monoclinic Ni1 Pa1 Rb1 Te3 (space group P2_1/m, No. 11) by r2SCAN+rVV10 -> net moment 0.01 μB/atom
orthorhombic Cu2 Mn1 Pd1 (space group Pmmn, No. 59) by r²SCAN -> resistivity times mean free path along worst axis 10.8 ×10⁻¹⁶ Ω m², spin polarisation of current 40 %
trigonal Cu2 La1 Si2 Y1 (space group P-3m1, No. 164) by r²SCAN -> calculated band gap 0.00 eV
SbOCl (space group P21/c) by r²SCAN -> volume 23.0 Å³/atom; vs experiment: volume 22.66 Å³/atom (diffraction)
alpha-V2O5 by r2SCAN+rVV10 -> gap slope with pressure -92.1 meV/GPa, calculated gap slope with log volume 4.40 eV, calculated least direct gap slope with log volume 2.40 eV, hydrostatic bulk modulus 47.8 GPa; vs experiment: bulk modulus 50 GPa
monoclinic Au2 Pt1 Sr8 (space group C2/m, No. 12) by r²SCAN -> states at the Fermi level 0.67 per eV per atom
monoclinic Ba1 Ge1 Te2 (space group C2/c, No. 15) by r2SCAN+rVV10 -> bulk modulus 26 GPa
trigonal Ba2 Cd1 O2 Te2 Zn1 (space group P3m1, No. 156) by r2SCAN+rVV10 -> hole mass (in the ab plane) 0.53 m_e, hole mass (along c) 22 m_e
orthorhombic Ca3 Cu2 Zn9 (space group Immm, No. 71) by r²SCAN -> calculated band gap 0.00 eV
orthorhombic Na2HPO3·5H2O (space group Pmn2_1, No. 31) by r2SCAN+rVV10 -> energy above hull 10 meV/atom, cohesive energy 3.85 eV/atom, density 1.77 g/cm³
monoclinic Cl4 Np1 Rb1 (space group C2/c, No. 15) by r2SCAN+rVV10 -> mean electron mass 0.54 m_e
orthorhombic Cu1 Pt1 Sr2 (space group Amm2, No. 38) by r²SCAN -> reflectance (450 nm) 42 %, reflectance (550 nm) 46 %, reflectance (633 nm) 48 %, reflectance (650 nm) 47 %